First-principles data

* PaNi2B2 (I4/mmm): DFT (r2SCAN) (remark: the magnetic order is undecided) net magnetic moment 0.00 μB per atom
* BaSeF6 (R-3m): r2SCAN+rVV10 density 4.70 g/cm³, energy above competing phases 40 meV/atom, cohesive energy 4.00 eV/atom
* Ra2AcNbO6 (R3): r2SCANh formation energy -3.10 eV per atom
* Li10Mn2O7 (P-1): DFT-PBE largest atomic moment 3.44 μB, magnetisation 0.00 T, lead of parallel spins over the best other order -308 meV per magnetic atom
* Mg2TaPt3 (P4/mmm): DFT (r2SCAN) density 14.34 g/cm³, energy above competing phases 17 meV/atom, cohesive energy 5.56 eV/atom, states at Fermi level 0.40 per eV per atom
* barium orthotitanate (Fmm2): DFT (r2SCAN) volume 15.4 Å³ per atom [expt.: Ba2TiO4 (P21/c): volume = 17.61 Å³/atom (diffraction)]
* NaRu4P4 (P4/mmm): r2SCAN+rVV10 net magnetic moment 0.00 μB per atom
* germanium disulfide (Pm): DFT-PBE net magnetic moment 0.00 μB per atom